DFT results

Task: estimate the optPBE-vdW result for BaBrH₃Sr [C2/m, #12].
Answer: volume per atom 20.2 Å³/atom

Task: estimate the r²SCAN result for Ba₆O₃Se₅Zr [Fmm2, #42].
Answer: volume per atom 30.5 Å³/atom

Task: estimate the HSE result for CGeSi₅Sn [Pmm2, #25].
Answer: volume per atom 19.0 Å³/atom

Q: What does r2SCAN+D4 give for Al₃GaS₄Se₄Sr₂ [Pm, #6]?
A: The volume per atom is 25.0 Å³/atom.

Task: estimate the SevenNet-0 (machine-learned potential) result for LuNbO4 [P21/c].
Answer: volume per atom 13.1 Å³/atom

Task: estimate the PET-MAD-S 1.6 (machine-learned potential) result for GaMg₂ [P6̄2m, #189].
Answer: volume per atom 19.7 Å³/atom
When GaMg2 (P-62c) is measured, the volume is 20.15 Å³/atom (diffraction).

Task: estimate the r²SCAN result for Ge2Si [P3m1] (-2.25% biaxial strain in the (0001) plane).
Answer: volume per atom 21.0 Å³/atom

Q: What does GFN1-xTB (tight binding) give for ordered Sn₀.₉Si₀.₁ [R3m, #160]?
A: The volume per atom is 32.9 Å³/atom.